formula	symmetry	system	experiment	method	remark	result
cubic ordered Ta$_{0.75}$Nb$_{0.25}$	Fm$\bar{3}$m	-	-	rev-vdW-DF2	-	density of states within about 0.2 eV of the Fermi energy 1.401 states/eV per atom; Fermi velocity averaged over the Fermi surface 5.541 10⁵ m/s; G$_{Hill}$ 60.11 GPa; E$_{VRH}$ 163.2 GPa; elastic constant C$_{11}$ 270.6 GPa; elastic constant C$_{12}$ 151.3 GPa
TeS2	P-3m1	-	-	M08-HX	-	calculated smallest valence-to-conduction band gap at the same k-point 2.694 eV
tetragonal TiV$_{5}$W$_{2}$	I4/mmm	-	-	rMS-RPBEl	-	density of states within about 0.2 eV of the Fermi energy 1.498 states/eV per atom
cubic TiVCr$_{4}$	F$\bar{4}$3m	-	-	r²SCAN	-	density of states within about 0.2 eV of the Fermi energy 0.634 states/eV per atom
orthorhombic TaPd$_{2}$	Cmcm	(001) in-plane biaxial strain of +0.8%	unstrained TaPd2 (Immm): volume 15.36 Å³/atom (diffraction)	r2SCAN-L	-	volume per atom 16.2 Å^3/atom
trigonal Ru$_{7}$Rh$_{2}$	P$\bar{3}$1m	-	-	GGA-PBEsol	-	bulk modulus K 331 GPa
trigonal TiMo$_{2}$SiC$_{4}$	P3m1	-	-	HSE	doubtful	calculated smallest valence-to-conduction band gap at the same k-point 0.585 eV
hexagonal VCoGe	P6$_{3}$/mmc	(0001) in-plane biaxial strain of -1.6%	-	r²SCAN	doubtful: the average over energy may be far from the value at the Fermi level itself, and can even change the other way	density of states within about 0.2 eV of the Fermi energy 0.968 states/eV per atom
tetragonal Rh$_{5}$Co	P4/mmm	-	-	optB86b-vdW	-	magnetic moment 0.00 μB per atom
tetragonal Pb$_{2}$TiNbO$_{6}$	P4/mmm	-	-	LDA+SOC	-	density of states within about 0.2 eV of the Fermi energy 0.286 states/eV per atom
Hf3NbBi2P2	P3m1	-	-	r²SCAN	without LO-TO splitting	top zone-centre optical mode 391 cm^-1
orthorhombic ordered MgSn$_{2}$S$_{2.5}$Se$_{0.5}$	Pmm2	lattice parameters set to Mg$_{2}$Pb$_{4}$S$_{5}$Se values	-	BEEF-vdW	-	calculated band-gap energy 0.44 eV
rhombohedral Eu$_{4}$MgSe$_{2}$Te$_{3}$	R3m	-	-	r²SCAN	-	density of states within about 0.2 eV of the Fermi energy 1.082 states/eV per atom; spin polarization near the Fermi level 99.88 %; largest atomic spin magnetic moment 6.927 μ_B
triclinic AgTeO	P1	-	-	HSE12	-	calculated band-gap energy 1.63 eV
monoclinic BaSrAg$_{2}$S$_{2}$Se	Cm	at 3 GPa	-	GGA-PBEsol	without LO-TO splitting	top zone-centre optical mode 285 cm^-1
orthorhombic Cd$_{4}$SnS$_{3}$Se$_{2}$	Imm2	-	-	GGA-PBEsol	-	volume per atom 21.4 Å^3/atom
trigonal RbCdLaF$_{6}$	P312	-	-	GGA-PBEsol	-	formation energy from the elements -3.10 eV/atom
monoclinic ordered In$_{0.5}$Ga$_{0.5}$As$_{0.25}$Sb$_{0.25}$P$_{0.5}$	Pm	at 0.5 GPa	-	PET-OMAD-S (machine-learned potential)	without LO-TO splitting	top zone-centre optical mode 352 cm^-1
Cs3TaS2Se2	Fmm2	+2% biaxial strain in the (001) plane, other dimensions held	-	r²SCAN	-	calculated smallest valence-to-conduction band gap at the same k-point 2.871 eV
orthorhombic Sc$_{2}$GaN$_{3}$	Immm	-	-	SG4	-	volume per atom 10.7 Å^3/atom
rhombohedral Zr$_{2}$In$_{2}$N	R$\bar{3}$m	-	-	r²SCAN	-	volumetric mass density 7.327 g cm⁻³; ⟨d$_{NN}$⟩ 2.498 angstrom; unit-cell parameter a 3.300 angstrom; c 30.72 angstrom; mean Zr-site bond distance (CN = 3) 2.277 angstrom
tetragonal CaMg$_{2}$Pt$_{3}$	P4/mmm	-	-	GGA-PBEsol	-	bulk modulus K 117 GPa
Sn2TaSe4Te2	C2/m	-0.5% biaxial strain in the (001) plane	-	DFT-LDA	-	volume per atom 25.4 Å^3/atom
tetragonal Zr$_{4}$TiGa	P4/mmm	-	-	MACE-MPA-0 (machine-learned potential)	doubtful: it relaxed to a cell whose proportions differ from the given one's by over 8%	volume per atom 20.9 Å^3/atom